Computed values

formula & space group & system & experiment & method & remark & atomic volume [Å³/atom] \\
\hline
Ga2Al2B3P7 & Imm2 & - & - & HSE06 & - & 16 \\
AgCN & No. 183 & - & - & r²SCAN+D3(BJ) & doubtful: it relaxed to a cell whose proportions differ from the given one's by over 8% & 17 \\
SrCaHf2N4 & P4mm & - & - & r²SCAN+D3(BJ) & - & 16 \\
defect stannite ZnGa2Se4 & I-42m & - & - & N12 & - & 24 \\
Mo$_{2}$TaV & No. 65 & - & - & r2SCAN & - & 16 \\
GaAl3P2As2 & Amm2 & - & - & r2SCAN & - & 22 \\
KNa$_{2}$P & No. 59 & - & - & r2SCAN & - & 28 \\
CVZr & No. 12 & - & - & HSE06 & - & 14 \\
FeB-type BHf & - & - & - & PET-OMAD-S (machine-learned potential) & - & 13 \\
As$_{2}$BaZn$_{2}$ & No. 123 & - & As2BaZn2 (Pnma): volume 23.19 Å³/atom (diffraction) & rSCAN & - & 23 \\
F$_{6}$He$_{2}$MgTi & No. 225 & - & - & r2SCAN & - & 11 \\
Ge$_{2}$NiRuSr & No. 119 & ε$_{biax}$ = -3% in the (001) plane & - & HSE06 & - & 18 \\
ordered Cd$_{0.6}$Hg$_{0.4}$S & No. 160 & uniaxial strain ε = -2% along [0001] & - & CAM-B3LYP & - & 26 \\
ordered Si$_{0.5}$Ge$_{0.5}$ & No. 186 & - & - & LDA & - & 21 \\
Rb2CrBr4 & I4/mmm & - & - & r2SCAN & - & 34 \\
Au$_{2}$CaSi & No. 166 & - & - & HSE06 & - & 21 \\
Ni$_{2}$SbSn & No. 187 & ε$_{biax}$ = -1.2% in the (0001) plane & - & vdW-DF3-opt2 & - & 17 \\
Cs4BeP2 & R-3m & - & - & BEEF-vdW & - & 43 \\
Cu$_{2}$Mg$_{2}$P$_{4}$Sr$_{3}$ & No. 164 & - & - & LDA & - & 21 \\
C$_{2}$La$_{2}$OS & No. 8 & - & - & PBEsol & - & 20 \\
BaAg2SiS4 & I-42m & - & - & PET-OMat-S+D3(BJ) (machine-learned potential) & - & 22 \\
C$_{4}$Nb$_{2}$TaV & No. 166 & - & - & HSE06 & - & 10 \\
ScAuAg & I4mm & - & - & HSE06 & - & 19 \\
Nb3Sb & Pm-3n & -1.2% biaxial strain in the (110) plane & unstrained Nb3Sb (Pm-3n): volume 18.24 Å³/atom (diffraction) & r²SCAN+SOC & - & 18 \\